Q: What does HSE06 with spin–orbit coupling give for holes in austinite (calcium zinc arsenate hydroxide)?
A: The absolute Seebeck coefficient S(T = 300 K) at doping level N = 1e+18 cm⁻³ is 700 uV/K, the absolute Seebeck coefficient S(T = 300 K) at doping level N = 1e+19 cm⁻³ is 502 uV/K, the absolute Seebeck coefficient S(T = 300 K) at doping level N = 1e+20 cm⁻³ is 305 uV/K and the absolute Seebeck coefficient S(T = 300 K) at doping level N = 1e+21 cm⁻³ is 114 uV/K.

Q: What does r2SCAN meta-GGA give for YMn2Si2 (space group I4/mmm)?
A: The relative change in cell parameter a (%) for a relative volume change of 1% is 0.32 and the percent expansion of the c axis for 1% volume expansion is 0.37.

Q: What does HSE06 with spin–orbit coupling give for Ag2SnTe2Se (space group Cmc21)?
A: The thermopower S (undoped, a direction, 300 K) is -625 uV/K, the thermopower S (undoped, a direction, 600 K) is -343 uV/K, the thermopower S (undoped, a direction, 900 K) is -256 uV/K, the thermoelectric power of the undoped crystal parallel to the b axis at 300 K is -393 uV/K, the thermoelectric power of the undoped crystal parallel to the b axis at 600 K is -222 uV/K and the thermoelectric power of the undoped crystal parallel to the b axis at 900 K is -149 uV/K.

Task: estimate the HSE06 with spin–orbit coupling result for triclinic AsTeS2 (space group P1).
Answer: σ/τ in the direction of maximum conductivity at zero doping and T = 900 K 0.0046 ×10¹⁸ per Ω m s, undoped σ/τ along the second-best conducting axis at 900 K 0.00037 ×10¹⁸ per Ω m s and smallest principal value of intrinsic σ/τ at 900 K 0.00015 ×10¹⁸ per Ω m s

Task: estimate the PBEsol with spin–orbit coupling result for Heusler MgPd2Sb.
Answer: maximum phonon energy 31 meV

Q: What does HSE06 with spin–orbit coupling give for holes in cubic LiRhO2?
A: The maximum PF/τ at 300 K is 21 ×10¹⁰ W/(m K² s), the maximum PF/τ at 600 K is 27 ×10¹⁰ W/(m K² s) and the maximum PF/τ at 900 K is 27 ×10¹⁰ W/(m K² s).

Task: estimate the r2SCAN meta-GGA result for Ge2O3F2 (space group P-1).
Answer: vibrational Helmholtz energy A_vib at 50 K 75 meV/atom, vibrational Helmholtz energy A_vib at 100 K 75 meV/atom, vibrational Helmholtz energy A_vib at 200 K 69 meV/atom, vibrational Helmholtz energy A_vib at 298 K 56 meV/atom, vibrational Helmholtz energy A_vib at 600 K -18 meV/atom and vibrational Helmholtz energy A_vib at 1000 K -170 meV/atom

Q: What does r2SCAN meta-GGA give for orthorhombic rhodium monoarsenide (RhAs) (space group Pnma)?
A: The cell volume per atom is 15.6 A^3/atom.
Experiment gives it a volume of 15.09 Å³/atom (diffraction).

Q: What does r2SCAN meta-GGA give for rhombohedral Zn2ScSbO6 (space group R3)?
A: The elastic constant C15 is -8.1 GPa.

Task: estimate the r2SCAN meta-GGA result for ZnInCrS4 (space group Imma) (at 600 K).
Answer: frequency below which phonons contribute 50% of κ_L 42 1/cm and frequency below which phonons contribute 90% of κ_L 130 1/cm

Q: What does r2SCAN meta-GGA give for orthorhombic HgBeSe2 (space group Pna2_1)?
A: The NN Be–Se separation is 2.23 Å and the NN Hg–Se separation is 2.66 Å.

Q: What does r2SCAN meta-GGA give for SrPtO3 (space group Cmcm) (at 300 K)?
A: The median mean free path of heat-carrying phonons is 56 nm, the median speed of heat-carrying phonons is 2.9 km/s and the median relaxation time of heat-carrying phonons is 19 ps.